Simulation summary

1. otavite (CdCO3) (R-3c), +1.5% uniaxial strain along [0001]: rev-vdW-DF2 calculated minimum direct energy gap 3.746 eV
2. zincblende carborundum: GW (G0W0 from LDA) calculated minimum direct energy gap 5.679 eV; vs observed: smallest direct gap 6.0 eV (cubic, 300 K)
3. ordered Ge0.25Si0.75 (#156), -1.5% [0001] uniaxial strain: DFT (r2SCAN) calculated minimum direct energy gap 0.882 eV
4. rocksalt magnesium monosulfide: GW (G0W0 from PBE) calculated minimum direct energy gap 5.226 eV
5. Zn2BeS2Se (#156), (0001) in-plane biaxial strain of +1.5%: rSCAN calculated minimum direct energy gap 2.604 eV
6. lithium calcium germanate (#121): HSE06@PBE calculated minimum direct energy gap 6.192 eV
7. Al3PAs2 (#119): HSE06@PBE calculated minimum direct energy gap 2.519 eV
8. CuAu-ordered GaP0.5As0.5, (001) in-plane biaxial strain of +0.75%: PBE+D3 calculated minimum direct energy gap 0.816 eV; vs observed: GaP0.5As0.5 (alloy, F-43m): smallest direct gap 2.04 eV (polycrystal, 1e+17 carriers per cm³, 300 K, electroreflectance)
9. trilithium phosphide (#225): PBE0 calculated minimum direct energy gap 5.059 eV
10. zinc telluride, (001) in-plane biaxial strain of -0.8%: DFT (r2SCAN) calculated minimum direct energy gap 1.803 eV; vs observed: unstrained ZnTe (F-43m): band gap 2.26 eV (bulk)
11. cubic tripotassium bismuthide (#225), at 1.5 gigapascals: GW (G0W0 from PBEsol) calculated minimum direct energy gap 1.048 eV
12. zincblende aluminum monophosphide (#216), +1% [001] uniaxial strain: DFT-PBEsol calculated minimum direct energy gap 3.103 eV; vs observed: unstrained AlP (cubic, F-43m): smallest direct gap 3.6 eV (4.2 K, at Γ point)
13. ScLiS2 (#166), at 8 gigapascals: optB88-vdW calculated minimum direct energy gap 2.315 eV
14. argutite (germanium(IV) oxide), at 8 gigapascals: DFT-PBEsol calculated minimum direct energy gap 1.961 eV; vs observed: GeO2 (rutile, P42/mnm) at ambient pressure: band gap 4.68 eV
15. zinc-blende GaP (F-43m): PBE0@PBE calculated minimum direct energy gap 3.482 eV; vs observed: smallest direct gap 2.77 eV (E0 transition)
16. ordered Ga0.25Al0.75Sb0.5As0.5 (#115): PBE0@PBE calculated minimum direct energy gap 2.147 eV
17. antifluorite Li2S (Fm-3m), at 3 GPa: PBE+D3(BJ) calculated minimum direct energy gap 4.697 eV
18. aluminium nitride, (0001) in-plane biaxial strain of +1%: LAK calculated minimum direct energy gap 5.139 eV; vs observed: unstrained AlN (hexagonal, P63mc): band gap 5.9 eV (293 K)
19. Zn2MgS3 (#119): HSE06@PBE calculated minimum direct energy gap 3.652 eV
20. Zn2CaP2 (#164): HSE06@PBE calculated minimum direct energy gap 1.923 eV
21. B3As2Bi (#156): hybrid DFT (HSE06) calculated minimum direct energy gap 1.414 eV
22. B1 sodium bromide, at 2 gigapascals: GW (G0W0 from PBE) calculated minimum direct energy gap 6.830 eV; vs observed: NaBr (NaCl structure, Fm-3m) at ambient pressure: band gap 7.5 eV (approximate value)
23. NiTiSi (#216), +2.4% axial strain along [001] at fixed cross-section: GW (G0W0 from PBE) calculated minimum direct energy gap 2.025 eV
24. AlGa2P2As (#156): GW (G0W0 from PBE) calculated minimum direct energy gap 2.222 eV
25. zinc-blende GaAs (F-43m), -3% biaxial strain in the (001) plane: r²SCAN+D3(BJ) calculated minimum direct energy gap 1.214 eV; vs observed: unstrained GaAs (zincblende, F-43m): band gap 1.4 eV
26. B1 barium monoselenide, (001) in-plane biaxial strain of -0.75%: MS2 calculated minimum direct energy gap 2.462 eV; vs observed: unstrained BaSe (NaCl type, Fm-3m): smallest direct gap 3.66 eV (single crystal, 2 K, direct gap at X point)
27. zincblende zinc monosulfide (#216), -1% [110] uniaxial strain: HSE06@PBE calculated minimum direct energy gap 3.386 eV; vs observed: unstrained ZnS (sphalerite, F-43m): band gap 3.6 eV
28. Ga3P2N (#119): HSE06@PBE calculated minimum direct energy gap 1.096 eV
29. ScAlN2 (P3m1): GW (G0W0 from PBEsol) calculated minimum direct energy gap 4.550 eV
30. InBPSb (#160), (0001) in-plane biaxial strain of +3%: HSE06@PBE calculated minimum direct energy gap 0.981 eV
31. fluorite CdF2 (Fm-3m), +1.5% biaxial strain in the (001) plane: GW (G0W0 from PBE) calculated minimum direct energy gap 6.087 eV; vs observed: unstrained CdF2 (Fm-3m): smallest direct gap 8.4 eV
32. SrP (#189): rSCAN calculated minimum direct energy gap 1.421 eV